Simulation summary

DFT (r2SCAN) gives the (10-10) surface plane of Hg3Zn2CdS3Se3 in P31m, trigonal (d_slab = 6.2 Å) an ionization potential (IP) of 6.19 eV. DFT (r2SCAN) gives a substitutional W impurity at the Ti site in HfZrTiN3 in P3m1, trigonal (1 of 4 replaced) a N(E) within ~0.4 eV of E_F of 0.334 states/eV per atom. HSE06@PBE predicts that a (100) film of HfO2 (hafnium oxide) (thickness ≈ 10 Å) has a computed energy band gap of 5.92 eV. DFT (r2SCAN) predicts that Ta6SnSi in Pm-3, cubic has a unit-cell parameter a of 5.206 Å, a D_calc of 14.51 g/cm3, an average nearest-neighbor distance of 2.644 Å and a mean interatomic distance between tin and its 12 nearest neighbouring atoms of 2.921 Å. DFT-PBEsol gives Cd5S3Se2 in Cm, monoclinic a unit-cell parameter a of 7.246 Å, a length of lattice vector b of 4.183 Å and a unit-cell parameter c of 17.27 Å. DFT-PBEsol predicts that a substitutional N impurity at the O site (next to 2 Al and 2 Y) in YAlO3 (yttrium orthoaluminate) in R32, rhombohedral (N doping level: 2.38%) has a net spin magnetic moment per cell of 1 Bohr magnetons and a largest atomic spin magnetic moment of 0.522 Bohr magnetons. DFT-PBE predicts that a neutral H interstitial in W3MoS8 in P-6m2, hexagonal (supercell size: 48 atoms) has a computed largest eigenvalue gap in the neighborhood of the Fermi level of 0.391 eV and a computed E_LUMO − E_HOMO of 0.000 eV. Experimentally, Mo0.25W0.75S2 (alloy, P63/mmc) has a band gap of 2.27 eV (1 layer, 300 K, scanning tunnelling spectroscopy). DFT (LDA) predicts that the (001) surface plane of AgCu2Sn in Cmcm, orthorhombic (d_slab = 8.8 Å) (remark: doubtful: it includes the strain energy of another functional's geometry) has a surface energy per unit area of 1.09 J/m2. DFT (r2SCAN) predicts that the (100) surface plane of O'3-sodium nickel oxide (d_slab = 10.1 Å) has a magnetization M of 0.25 Bohr magnetons per atom. rev-vdW-DF2 predicts that the (001) surface plane of FeB-type manganese monoboride in Pnma, orthorhombic (d_slab = 4.1 Å) (remark: doubtful) has a computed energy band gap of 0.00 eV. Experimentally, bulk MnB (Pnma) has a band gap of 0 eV (a metal, no gap). SevenNet-l3i5 (machine-learned potential) predicts that HfMo in Cmmm has a formation energy of 0.03 eV/atom. DFT-PBE gives HfWO4 in Pc a unit-cell parameter a of 5.062 Å, a length of lattice vector b of 5.070 Å, a unit-cell parameter c of 5.331 Å, a D_calc of 10.59 g/cm3, an average nearest-neighbor distance of 2.059 Å and a lattice angle β of the conventional cell of 102.2 °. DFT-PBE predicts that VTaC2 in R-3m, rhombohedral has a unit-cell parameter a of 3.078 Å and a unit-cell parameter c of 14.88 Å. DFT-PBEsol gives the (0001) surface plane of ilmenite cadmium metastannate in R-3, rhombohedral (d_slab = 10.0 Å) a surface energy per unit area of 0.58 J/m2. DFT-PBEsol gives the (110) surface of rock-salt TiN in Fm-3m (4.5 Å film) a N(E) within ~0.2 eV of E_F of 0.538 states/eV per atom. rSCAN gives Ba2MgReO6 in Fm-3m a largest atomic spin magnetic moment of 0.806 Bohr magnetons. DFT-PBEsol predicts that In2AlGaO6 in R3, rhombohedral has a mean electronic dielectric constant ε_∞ of 4.435, a static refractive index n(0) averaged over directions of 2.106 and a Δn (n_e − n_o) of -0.067. vdW-DF-C09 predicts that the (111) surface plane of Pt3Cd in Pm-3m, cubic (d_slab = 9.2 Å) (remark: doubtful: it includes the strain energy of another functional's geometry) has a surface energy per unit area of 1.89 J/m2. rVV10 predicts that a sheet of PbSnSe2Te in R3m, rhombohedral (1-layer) has a formation energy of -0.20 eV/atom. PET-OMAD-S (machine-learned potential) gives the (311) surface of Sr in Im-3m (5.1 Å film) a surface energy per unit area of 0.36 J/m2. DFT-PBE gives a substitutional Zn impurity at the Al site in CaAl2Ge2 in P-3m1, trigonal (1 of 12 replaced) a N(E) within ~0.4 eV of E_F of 0.142 states/eV per atom. revPBE predicts that a substitutional B impurity at the Si site (site 1 of 3) in Si3C in Imm2, orthorhombic (B doping level: 8.33%) has a N(E) within ~0.4 eV of E_F of 0.102 states/eV per atom. MACE-MPA-0+D3(BJ) (machine-learned potential) predicts that the (11-20) surface plane of rhombohedral lanthanum gallate in R-3c, rhombohedral (d_slab = 5.5 Å) has a surface energy per unit area of 1.23 J/m2. DFT-PBEsol predicts that the (10-10) surface plane of w-indium nitride (d_slab = 9.2 Å) has an E_vac − E_CBM of 4.84 eV. Experiment gives InN (P63mc) an electron affinity of 5.8 eV.